orthorhombic ScNbSi2 in #38, same cell size and shape as ScNbGe2; GGA-PBEsol; density of states N(E) averaged over approximately EF ± 0.2 eV 0.624 states/eV per atom; mean Fermi speed 3.544 10⁵ m/s
rhombohedral In4GaN2As3 in #160; GGA-PBEsol; density ρ 5.947 g/cm^3; average nearest-neighbour interatomic distance 2.353 Å; unit-cell parameter a 3.911 Å; unit-cell parameter c 49.43 Å; average distance from the N site to its 4 nearest neighbors 2.273 Å
trigonal Se in P3221, -2.4% biaxial strain in the (0001) plane; optB88-vdW; theoretical band-gap energy 0.28 eV; vs experimental value: unstrained Se (hexagonal, P3121): band gap 1.74 eV (300 K, direct)
hexagonal Ag2Bi in #191; GGA-PBE; density ρ 10.32 g/cm^3; average nearest-neighbour interatomic distance 2.979 Å; unit-cell parameter a 4.940 Å; unit-cell parameter c 3.232 Å; average distance from the Ag site to its 11 nearest neighbors 3.154 Å
orthorhombic ordered Hf0.25Ti0.25Zr0.5S2 in #21; GGA-PBE; E_f -1.38 eV per atom
tetragonal HgBrI in #115; TPSS; theoretical lowest direct band-gap energy E_dir 1.035 eV; vs experimental value: HgBrI (alloy, Cmc21): band gap 2.7 eV (approximate absorption edge from UV-vis diffuse reflectance)
SnO, sheet; HSE; ionization potential 5.89 eV
hexagonal WC in #186, same cell size and shape as WN; SCAN (remark: doubtful); density of states N(E) averaged over approximately EF ± 0.2 eV 0.209 states/eV per atom
cubic AuAgSc2 in #225; r²SCAN; density of states N(E) averaged over approximately EF ± 0.2 eV 0.671 states/eV per atom; mean Fermi speed 4.819 10⁵ m/s
Eu3FeO in Pm-3m, -3% biaxial strain in the (110) plane; GGA-PBE; net spin moment 4.73 μB/atom
h-BN, uniaxial strain ε = -0.8% along [1-100]; DFT-LDA (remark: doubtful); hole effective mass (harmonic mean over directions) 1.059 m_0
monoclinic Sr2SeSO2 in #9; PBE+D4; theoretical band-gap energy 1.08 eV